| formula | symmetry | system | functional | remark | result | observed |
|---|---|---|---|---|---|---|
| ZrTiAg | I4mm | ε_[100] = -1%, uniaxial | LDA | - | density of states within about 0.2 eV of the Fermi level 0.810 states/eV per atom; mean Fermi velocity 3.013 10⁵ m/s | - |
| YNiAuZn | R3m | +2.25% (0001) biaxial strain, out-of-plane dimension fixed | PBEsol | without LO-TO splitting | highest zone-center phonon frequency 194 cm⁻¹ | - |
| AgLiAl2Se4 | I-4 | - | MACE-MPA-0 (machine-learned potential) | - | elastic constant C44 24.89 GPa; highest zone-centre vibration of the computed cell 343.0 cm⁻¹; Poisson's ratio (Hill average) 0.320; longitudinal speed of sound in a polycrystal 3.958 km/s; transverse speed of sound in a polycrystal 2.039 km/s; elastic Debye temperature 233.6 K | - |
| In2Al2NP3 | Pmm2 | ε_[010] = +1.5%, uniaxial | MVS | - | calculated smallest direct gap 0.873 eV | - |
| LaHBrI | R3m | - | HSE06+D3 | - | calculated band gap 4.41 eV | - |
| ordered Al0.5In0.5F2 | C2/c | - | PBEsol | doubtful | hole mass (harmonic mean over directions) 1.530 m_e | - |
| Lu2Pb2O7 | Fd-3m | cell parameters taken from Lu2Sn2O7 | PBEsol | - | lowest optical phonon at the zone centre (negative if imaginary) 69.59 cm⁻¹; birefringence (extraordinary less ordinary index) 0.000 | - |
| PtSn | Pnma | - | r2SCAN | - | density of states within about 0.4 eV of the Fermi level 0.255 states/eV per atom; highest zone-centre vibration of the computed cell 194.2 cm⁻¹ | - |
| AgIn2 | P4/nmm | - | r2SCAN | - | volume 22.8 Å³ per atom | AgIn2 (I4/mcm): volume 22.17 Å³/atom (diffraction) |
| hcp gold | P63/mmc | - | HSE06 | - | density of states within about 0.4 eV of the Fermi level 0.282 states/eV per atom | - |
| BaSr5Ni2O8 | C2 | - | HSE06 | - | calculated band gap 3.44 eV | - |
| In5Al2As5Sb2 | R3m | - | PBEsol | - | bulk modulus 54 GPa | - |
| ZnSb2 | Immm | - | PET-MAD-S 1.6 (machine-learned potential) | - | formation energy 0.12 eV per atom | - |
| KNaBa2Br6 | R3 | under biaxial strain of +0.75% in the (0001) plane | r2SCAN | - | lattice constant a 8.115 Å; lattice constant c 20.88 Å; density 3.415 g/cm³; mean distance to the nearest neighbour 3.087 Å; shortest distance from Ba to its first shell of neighbours 3.198 Å; longest distance from Ba to its first shell of neighbours 3.274 Å | - |
| SrZnCdGeSi | C2 | - | r²SCAN+SOC | - | density of states within about 0.4 eV of the Fermi level 0.211 states/eV per atom | - |
| Nb2Ni | C2/m | - | r2SCAN | - | volume 15.4 Å³ per atom | - |
| Cd3ZnSe2Te2 | Amm2 | - | r2SCAN | - | hole mass (harmonic mean over directions) 0.218 m_e | - |
| Sc3AsS2Se4 | Cm | ε_[010] = +1.5%, uniaxial | MACE-MPA-0+D3(BJ) (machine-learned potential) | - | energy relative to the unstrained cell 1.411 meV/atom; uniaxial stress, positive in tension 1.376 GPa | - |
| MgCd2S2Se | I-4m2 | under biaxial strain of +1.6% in the (001) plane | PET-MAD-S 1.6 (machine-learned potential) | - | energy relative to the unstrained cell 1.779 meV/atom; mean in-plane stress, positive in tension 0.695 GPa | - |
| NiSn | P6/mmm | - | TM | - | density of states within about 0.2 eV of the Fermi level 0.606 states/eV per atom | - |
| KGeAs | R3m | - | PBEsol | without LO-TO splitting | highest zone-center phonon frequency 261 cm⁻¹ | - |
| NbSi3C4 | R3m | - | OFR2 | - | volume 11.4 Å³ per atom | - |
| NaRhCl6 | R-3 | - | r2SCAN | without LO-TO splitting | highest zone-center phonon frequency 334 cm⁻¹ | - |
| Ga5AlP2As4 | R3 | ε_[1-100] = +3.6%, uniaxial | r2SCAN | - | volume 22.4 Å³ per atom | - |
| CaZnGeH | P4/nmm | cell parameters taken from CaNiGeH | PBEsol | - | resistivity from phonons at 300 K (in the basal plane) 11.65 μΩ cm; resistivity from phonons at 300 K (along c) 26.53 μΩ cm; electron-phonon coupling constant λ 0.367; electrons' mean free path at 300 K 11.40 nm | - |
| HfV2SiC4 | P3m1 | - | PBEsol | - | elastic constant C33 281.7 GPa; elastic constant C44 5.14 GPa; Poisson's ratio (Hill average) 0.434 | - |
| Ti4Ag | I4/mmm | - | PBEsol | - | elastic constant C33 158.9 GPa; elastic constant C44 70.55 GPa; Drude plasma energy (mean over directions) 3.430 eV; Drude plasma energy (in the basal plane) 3.510 eV; Drude plasma energy (along c) 3.264 eV; resistivity times mean free path, ρλ (mean over directions) 11.18 10⁻¹⁶ Ω m² | - |
| Se2S | C2 | under biaxial strain of +0.5% in the (010) plane | r²SCAN+D3(BJ) | doubtful: it relaxed to a cell whose proportions differ from the given one's by over 8% | calculated smallest direct gap 1.640 eV | - |
| tellurium dioxide | Fdd2 | ε_[010] = +1%, uniaxial | HSEsol | - | calculated band gap 4.37 eV | TeO2 (P41212): optical gap 3.69 eV (from a Tauc plot for an indirect gap, at room temperature, by diffuse reflectance, on a powder) |
| Zn2Ge3O8 | C2/m | - | PBEsol | - | mean electronic relative permittivity 4.109; long-wavelength refractive index (mean over directions) 2.027 | - |
| Li3LaBi2 | P-3m1 | - | LC-ωPBE | without LO-TO splitting | highest zone-center phonon frequency 370 cm⁻¹ | - |
| niobium carbide | P-62m | - | HSE12 | - | volume 11.9 Å³ per atom | NbC (Fm-3m): volume 11.16 Å³/atom (diffraction) |